Tb5Zn2Sb (I4/mcm) | DFT-r2SCAN | formation energy -0.58 eV/atom
TiMo3(013) surface (Immm) | DFT-r2SCAN | surface energy 3.10 J/m2
ilmenite-type calcium metaplumbate | r²SCAN+U | strongest Raman line above 50 cm⁻¹ 553 cm⁻¹ | scattering efficiency of the strongest Raman line above 50 cm⁻¹ 934.6 10⁻⁹ per cm and steradian | scattering efficiency of all the Raman lines above 50 cm⁻¹, longitudinal ones aside 1554.0 10⁻⁹ per cm and steradian | share of the strongest Raman line in the spectrum's area 60 % | highest vibration at Γ, without the longitudinal shift 553 cm⁻¹
Y2ZrO5 (Pnma) | DFT-HSE06 | lattice thermal conductivity in its best direction at 300 K by the Boltzmann equation in HSE06 7.22 W/(m K)
Ba2Sr6MnTi7O24 (Cmm2) | r²SCAN+U | volume 12.1 Å³/atom
MgAl2GeN4 (I-42m) | first-order quasi-harmonic phonons in HSE06 (with r²SCAN's k-mesh correction) | volume at 300 K with vibrations by HSE06 11.10 Å³ per atom | share of the positive part of the expansion at 300 K that modes with a negative Grüneisen parameter cancel, by HSE06 2 %
Pt5CdP (P4/mmm) | DFT-r2SCAN | density 16.90 g/cm³ | energy above competing phases -56 meV/atom | cohesive energy 5.11 eV/atom | states at Fermi level 0.40 per eV per atom
rock-salt niobium carbide | r²SCAN+rVV10 | shear modulus 218 GPa | Young's modulus 532 GPa; vs measured: shear modulus 182 GPa, Young's modulus 580 GPa
La2SnO (Cmcm) | DFT-r2SCAN | formation energy -2.07 eV/atom
CaGeSe2 (R-3m), temperature: 900, bands: hse06, carriers: holes, doping: 19 | AMSET without the carriers' screening of phonons (r²SCAN's bands fitted to HSE06's, with spin-orbit coupling) | mobility of holes at 900 K by AMSET 4 cm²/(V s) | mobility of holes at 900 K by AMSET along the second-best axis 4 cm²/(V s) | share of polar phonons in the pure crystal's scattering of holes at 900 K 99 % | rate at which polar phonons scatter holes in the pure crystal at 900 K 584.3 per ps | mobility with 10¹⁹ holes per cm³ at 900 K by AMSET 4 cm²/(V s) | conductivity with 10¹⁹ holes per cm³ at 900 K by AMSET 6 S/cm
RbNbTeO6 (Imma) | r²SCAN, harmonic | lowest optical phonon at Γ (negative if imaginary) by r2SCAN -92 cm⁻¹ | highest phonon at Γ without the LO shift by r2SCAN 905 cm⁻¹ | lowest phonon among the waves that double the cell (negative if imaginary) by r2SCAN -83 cm⁻¹ | most imaginary phonon (negative, or 0 if there is none) by r2SCAN -92 cm⁻¹ | top of the phonon spectrum by r2SCAN 917 cm⁻¹
BaRh5P2 (Immm) | r²SCAN, at 300 K with vibrations | volume at 300 K with vibrations by r2SCAN 16.57 Å³ per atom
YAuIn2 (I4/mmm) | DFT-r2SCAN | net magnetic moment 0.00 μB/atom
sodium metaborate (R-3c), temperature: 300 | DFT-r2SCAN | lattice thermal conductivity along c at 300 K by the Boltzmann equation in r2SCAN 1.12 W/(m K)
Ca3Rh4Ge4 (Immm) | Meep, on r²SCAN | wire-grid extinction ratio at 365 nm 18.0 dB | wire-grid transmittance at 365 nm 62 %
LiLa2TaO6 (P21/c) | r²SCAN with the gap of HSE06, with independent particles | highest principal long-wave refractive index 2.07 | energy of the single oscillator that stands for its dispersion 9.6 eV
HfTi4N4 (I4/m) | Meep, on r²SCAN | wire-grid extinction ratio at 365 nm 16.2 dB | wire-grid transmittance at 365 nm 61 %
NaAlSe2 (I4/mcm) | perturbation theory (r²SCAN) | electronic permittivity, as AMSET was given it 5.0
Ga2AlN3 (Cmc21) | DFT-HSE06 | calculated least direct gap 4.07 eV; vs measured: Ga2AlN3 (alloy, P63mc): band gap 4.09 eV (film, photoluminescence peak)
Ti2Co3Sn2 (R3m) | DFT-r2SCAN | shear modulus 73 GPa | Young's modulus 188 GPa
Y2MgPd2 (P4/mbm) | DFT-r2SCAN | shear modulus 27 GPa | Young's modulus 72 GPa
TiW (Cmmm) | DFT-PBEsol | calculated band gap 0.00 eV
Mn3Ga2O8 (C2/m) | r²SCAN+U (remark: the magnetic order is undecided) | net magnetic moment 0.85 μB/atom
Sc2InS (P63/mmc) | r²SCAN+rVV10 | shear modulus 52 GPa | Young's modulus 129 GPa
CaAl2Se4 (Cccm) | r²SCAN+rVV10 | volume 24.9 Å³/atom
TlBiP2Se6 (P21/c) | r²SCAN+rVV10 | net magnetic moment 0.00 μB/atom
La2Zn2O5 (Pnma) | G0W0@r²SCAN, before the exciton | calculated band gap by G0W0, before the exciton 3.83 eV
Sr2Rh12Si7(12-31) surface (P-6) | DFT-r2SCAN | surface energy 1.68 J/m2
CuAl5S8 (F-43m) | DFT-r2SCAN | formation energy -1.18 eV/atom
TiAsTe (Immm) | r²SCAN+rVV10 | formation energy -0.79 eV/atom
MgGeAs2 (I-42d), bands: hse06, direction: fastest, kelvin: 300, field: 100, length: 50, height: 0.55 | ensemble Monte Carlo (on r²SCAN's valleys corrected by HSE06, with an input set by hand) (remark: with an input chosen by hand) | maximum drift velocity of electrons 1.77 10⁷ cm/s | field at which electrons reach 90% of their maximum velocity 7.3 kV/cm | field at the electrons' peak velocity 10 kV/cm | fall of the electrons' velocity between the field of its maximum and twice that field 40 % | drift velocity of electrons at 100 kV/cm 0.43 10⁷ cm/s | mean energy of electrons at 100 kV/cm 0.597 eV
YAlC (Cmcm) | r²SCAN with the coupling to phonons | Sommerfeld coefficient γ in r2SCAN 1.01 mJ/(mol K²)